copper dialuminide in I4/mmm, tetragonal; DFT-LDA (remark: doubtful); average Fermi velocity 10.38 10⁵ m/s
manganese silicon nitride in Pna2<sub>1</sub>, orthorhombic; MACE-MPA-0 (machine-learned potential); atomic volume 11.1 Å³/atom [measured: volume = 10.89 Å³/atom (diffraction)]
bismuth oxybromide, atomically thin sheet; hybrid DFT (HSE06); calculated lowest direct band-gap energy E<sub>dir</sub> 4.063 eV
InAlS3 in R3c, +1% biaxial strain in the (0001) plane; SevenNet-0 (machine-learned potential); atomic volume 20.1 Å³/atom
Hf3Ti5Si8 in Pmm2, at 20 GPa; DFT (PBEsol); near-Fermi-level density of states (DOS, window half-width ≈ 0.4 eV) 0.468 states/eV per atom
Sn2S3Se in Ima2, +1% biaxial strain in the (001) plane; DFT (PBEsol); lattice parameter along the a axis 7.551 Å; b lattice parameter 10.56 Å; c lattice constant 7.318 Å; crystallographic density D<sub>x</sub> 4.698 g/cc; ⟨d<sub>NN</sub>⟩ 2.598 Å; smallest first-neighbour distance of tin 2.571 Å
gallium(II) sulfide, atomically thin sheet, +1.5% biaxial strain in its plane; PBE0@PBE; calculated lowest direct band-gap energy E<sub>dir</sub> 3.744 eV
WSeTe, atomically thin sheet; DFT (r2SCAN) (remark: doubtful); E<sub>vac</sub> − E<sub>CBM</sub> 3.10 eV
TaSi<sub>3</sub>C<sub>4</sub> in Cm, monoclinic; GFN1-xTB (tight binding); near-Fermi-level density of states (DOS, window half-width ≈ 0.2 eV) 0.542 states/eV per atom
indium(III) iodide, atomically thin sheet; DFT (PBEsol); valence band maximum below the vacuum level 6.31 eV
CdMnPI in P3m1, trigonal; PET-OMat-S (machine-learned potential); G<sub>H</sub> 5.91 GPa; Young's modulus E in the Hill approximation 16.89 GPa; elastic stiffness constant C<sub>11</sub> 54.87 GPa; elastic stiffness constant C<sub>12</sub> 36.00 GPa; elastic stiffness constant C<sub>13</sub> 21.86 GPa; elastic stiffness constant C<sub>33</sub> 85.98 GPa
nickeline (NiAs) in P63/mmc; DFT (PBE); lowest zone-center optical phonon frequency (negative if imaginary) 104.1 cm⁻¹
TaHfN<sub>2</sub> in C2/m, monoclinic, on the lattice of HfMoN2; DFT (PBEsol); calculated E<sub>gap</sub> 0.00 eV
Li4In2PbSn in R-3m; SevenNet-l3i5 (machine-learned potential); lowest zone-center optical phonon frequency (negative if imaginary) 33.36 cm⁻¹
Hg<sub>3</sub>Mg<sub>3</sub>BeS<sub>7</sub> in R3m, rhombohedral; PBEsol+D3(BJ); atomic volume 22.2 Å³/atom
NiFeB<sub>2</sub> in Pmc2<sub>1</sub>, orthorhombic, -0.75% uniaxial strain along [100]; DFT (PBE) (remark: doubtful); near-Fermi-level density of states (DOS, window half-width ≈ 0.2 eV) 0.311 states/eV per atom